First-principles data

formula; space group; case; theory; remark; result; measured
ordered W0.5Mo0.5Se2; Pmma, #51; two-dimensional structure, 2 layers; r²SCAN+rVV10; -; ionisation energy 5.23 eV; -
W; -; (110) film, about 11 Å thick, with Ag for the outermost W; PBE; -; workfunction 4.56 eV; -
D03 triiron silicide(110) slab; -; 7.9 Å film; PBE; doubtful: it includes the strain energy of another functional's geometry; surface energy σ 2.22 J m⁻²; -
Sc2YLaO6; I-42m, #121; -; SevenNet-l3i5 (machine-learned potential); -; heat of formation -3.42 eV per atom; -
GeAlAsSe; P4/mmm, #123; neutral As_Se defect, 32-atom cell, from the pure elements; PET-OMAD-S (machine-learned potential); -; formation enthalpy 0.63 eV; -
ordered AlP0.5As0.5(11-20) slab; R3m, #160; 11.9 Å film; LDA; -; EA 4.61 eV; -
Pd3Fe(110) slab; Pmmm, #47; 6.7 Å film; PBE; -; net spin moment 1.05 Bohr magnetons per atom; -
Ge2BiSb3Te4Se4; Cm, #8; -; PET-OMat-S (machine-learned potential); -; largest normal-mode wavenumber at the simulation cell's Brillouin-zone center 201.3 1/cm; -
MoNbN2; P-6m2, #187; -; PBE; doubtful: it includes the strain energy of another functional's geometry; heat of formation -0.73 eV per atom; -
Cu4SrAs2; R-3m, #166; neutral V_Cu defect (next to 4 As and 6 Cu), 28-atom cell; PBE+D3(BJ); -; DOS near E_F (about ±0.4 eV) 0.246 states/eV per atom; -
ordered Mg0.25Zn0.75S; P3m1, #156; As_S defect (site 2 of 4), 25% As; LDA; -; "theoretical largest energy gap near the Fermi level 0.348 eV; theoretical energy gap between occupied and unoccupied states 0.000 eV"; Mg0.25Zn0.75S (alloy, P63mc): band gap = 3.95 eV (film, 300 K, optical transmission)
PbO (lead(II) oxide); -; neutral V_Pb defect in a sheet, 36-atom cell; LDA; -; "theoretical largest energy gap near the Fermi level 2.349 eV; theoretical energy gap between occupied and unoccupied states 0.000 eV"; -
ordered In0.5Ga0.5Se; R3m, #160; two-dimensional structure, 3 layers; PBE+D3(BJ); -; cleavage energy E_cl 0.32 J m⁻²; -
GaInSTe; -; two-dimensional structure; LDA; doubtful; EA 3.76 eV; -
PbSi4C5; R3m, #160; neutral V_C defect (site 2 of 5), 30-atom cell, from the pure elements; PET-MAD-S 1.6 (machine-learned potential); -; formation enthalpy 2.50 eV; -
epsilon-dititanium nitride(001) slab; P42/mnm, #136; 6.0 Å film; PBEsol; -; surface energy σ 2.99 J m⁻²; -